First-principles data

Compound & Space group & Theory & Remark & Maximum zone-center phonon frequency (no LO-TO splitting) [1/cm] & experiment \\
\hline
β-cristobalite silica & #122 & PBE & without LO-TO splitting & 1102 & SiO2 (rutile (stishovite), P42/mnm): highest zone-centre phonon = 967 cm⁻¹ (Raman scattering) \\
Mg2ZrSnO6 & P4/mmm & SevenNet-l3i5 (machine-learned potential) & without LO-TO splitting & 839 & - \\